1. lead oxalate (C2/c), +1.6% equibiaxial strain in (010), other strain components zero: OFR2 theoretical VBM–CBM gap 2.9 eV
2. C20H8O2 (P21/c): SCC-DFTB+LJ (tight binding) theoretical VBM–CBM gap 2.3 eV
3. OsS2Br12 (C2/m), on the lattice of OsSe2Br12: HSE06 theoretical VBM–CBM gap 1.3 eV
4. O8Se3Te (Pm): HSE06+D3(BJ) theoretical VBM–CBM gap 4.8 eV
5. C5MoSi4 (R3m), under biaxial strain of -1% in the (0001) plane: PBEsol theoretical VBM–CBM gap 0.0 eV
6. BaGe2Ni (Cmcm), constrained to the CaNiGe2 lattice: HSE06 theoretical VBM–CBM gap 0.0 eV
7. AgSb2Br12 (P-1): LDA theoretical VBM–CBM gap 0.0 eV
8. InAl2GaP3As (Pm): B3LYP theoretical VBM–CBM gap 2.6 eV
9. calcium nickel nitride (P4/mmm), under uniaxial strain of +1.6% in the [001] direction, other dimensions fixed: r2SCAN theoretical VBM–CBM gap 0.0 eV
10. TaNi6Cd (P4/mmm), -3% biaxial strain in the (001) plane, other dimensions held: LAK theoretical VBM–CBM gap 0.0 eV
11. GaIn5P6 (P3m1): PBEsol theoretical VBM–CBM gap 0.4 eV
12. lutetium monoselenide (P63/mmc): BEEF-vdW theoretical VBM–CBM gap 0.0 eV
13. CuHfLiS4Zn (P222), +2% axial strain in the [010] direction: r2SCAN theoretical VBM–CBM gap 1.6 eV
14. Ca5Ni2S12Sr3 (R32), under biaxial strain of -0.8% in the (11-20) plane: WC theoretical VBM–CBM gap 0.3 eV
15. C2H5O3Re (P21/c), P = 6 GPa: LDA theoretical VBM–CBM gap 3.2 eV
16. Ag2CeN2 (P-3m1): HSE06 (remark: doubtful) theoretical VBM–CBM gap 0.4 eV
17. C2Sc3Y3 (C2): LDA theoretical VBM–CBM gap 0.0 eV
18. F2O6P2Ti (P-3), P = 1 GPa: r2SCAN+D3(BJ) theoretical VBM–CBM gap 3.6 eV
19. MgSe3TeZn3 (Cm): HSE06 theoretical VBM–CBM gap 2.0 eV
20. antiperovskite InNSc3 (Pm-3m), P = 4.5 GPa: HSEsol theoretical VBM–CBM gap 0.0 eV
21. FK3Se (Pm-3m), constrained to the K3TeF lattice: GW (G₀W₀@LDA) theoretical VBM–CBM gap 3.4 eV
22. HfNb3O8 (R-3m), under biaxial strain of -2% in the (0001) plane: r2SCAN theoretical VBM–CBM gap 0.0 eV
23. YLu2TaO7 (Cmcm): HSE06 theoretical VBM–CBM gap 4.9 eV
24. ilmenite-type calcium tin oxide: HSE06 theoretical VBM–CBM gap 4.8 eV [lab value: band gap 4.4 eV (powder, optical absorption)]
25. CoV2S6 (C2/m): MS-PBEl theoretical VBM–CBM gap 0.0 eV
26. TiZnAl (P63/mmc), -1% uniaxial strain along [1-100]: PBEsol theoretical VBM–CBM gap 0.0 eV
27. Al6NiTi (C2): HSE06 theoretical VBM–CBM gap 0.0 eV
28. Cr2O5Sr (P21/m), constrained to the SrV2O5 lattice: PBEsol theoretical VBM–CBM gap 0.0 eV
29. As2BiSb (R3m): rev-vdW-DF2 theoretical VBM–CBM gap 0.0 eV
30. YScAl2N4 (R3m): HSE06 theoretical VBM–CBM gap 1.2 eV
31. Ge2Pb2Sn (Imm2): PBEsol theoretical VBM–CBM gap 0.0 eV
32. PAt3 (R-3), +1.5% biaxial strain in the (0001) plane, other dimensions held: LDA theoretical VBM–CBM gap 1.4 eV